[MACE-MPA-0 (machine-learned potential)] CdSbP in P1, no. 1: volume = 27.9 Å³ per atom
[r2SCAN0] K2PdO2 in Cmc21, no. 36: calculated smallest direct gap = 4.598 eV
[r2SCAN] AgInBr2I2 in P1, no. 1: lattice constant a = 6.298 Å, lattice constant b = 6.284 Å, lattice constant c = 7.330 Å, density = 4.451 g/cm³, mean distance to the nearest neighbour = 2.642 Å, mean distance from In to its 4 nearest neighbours = 2.642 Å
[HISS] VRh in P2/m, no. 10: density of states within about 0.2 eV of the Fermi level = 0.256 states/eV per atom, shear modulus (Hill average) = 119.4 GPa, Young's modulus (Hill average) = 312.3 GPa, Poisson's ratio (Hill average) = 0.308, longitudinal speed of sound in a polycrystal = 6.652 km/s, transverse speed of sound in a polycrystal = 3.504 km/s
[PBEsol] SnV2O6 in C2/c, no. 15, in the SnNb2O6 lattice (remark: without LO-TO splitting): highest zone-center phonon frequency = 877 cm⁻¹
[HSE06] Cs2KOI in P4/mmm, no. 123: mean electron effective mass = 0.38 electron masses
[SevenNet-l3i5 (machine-learned potential)] YMo2Si2C in P4/mmm, no. 123: bulk modulus = 186 GPa
[LDA] TiTa2C3 in Immm, no. 71, in the HfTa2C3 lattice: calculated band gap = 0.00 eV
[PET-OMat-S (machine-learned potential)] MnPt5 in Cmmm, no. 65, (010) in-plane biaxial strain of +2%, no out-of-plane cell relaxation: lowest optical phonon at the zone centre (negative if imaginary) = 82.15 cm⁻¹
[r2SCAN] YInO3 in Pnma, no. 62 (remark: without LO-TO splitting): highest zone-center phonon frequency = 630 cm⁻¹ [expt.: YInO3 (P63cm): highest zone-centre phonon 611 cm⁻¹ (powder, 295 K, Raman)]
[PET-OMAD-S (machine-learned potential)] Na2Ba in P63/mmc, no. 194: lowest optical phonon at the zone centre (negative if imaginary) = 21.75 cm⁻¹
[MS2] NiSn in P63/mmc, no. 194: volume = 16.6 Å³ per atom [expt.: volume 18.18 Å³/atom (diffraction)]
[r2SCAN+D3(BJ)] Ag5H4F in R-3m, no. 166 (remark: doubtful: the gap is so narrow that the bands may be inverted): hole mass (harmonic mean over directions) = 0.247 m_e
[r2SCAN+rVV10] CaZnO2 in Cmcm: volume = 12.2 Å³ per atom
[rSCAN] Sr2LaRuO6 in R-3 (remark: not the ground state): largest spin moment on one atom = 2.131 μB
[r2SCAN] Sr2RhZn in Amm2, no. 38: formation energy = -0.32 eV per atom